MnNb2 (space group P-3m1, trigonal) by PBE (remark: without LO-TO splitting) -> ω_max(Γ) 230 cm^-1
LaPdRuSn2 (space group I-4m2, tetragonal) by PBE (remark: without LO-TO splitting) -> ω_max(Γ) 207 cm^-1
Co2NiSi3Ti3 (space group Amm2, orthorhombic) by MACE-MPA-0 (machine-learned potential) (remark: without LO-TO splitting) -> ω_max(Γ) 407 cm^-1
AgInSe2 (space group P4/nmm) by PET-OMat-S (machine-learned potential) (remark: without LO-TO splitting) -> ω_max(Γ) 185 cm^-1 [lab value: AgInSe2 (I-42d): highest zone-centre phonon 219 cm⁻¹ (single crystal, polarised far-infrared reflectivity at room temperature)]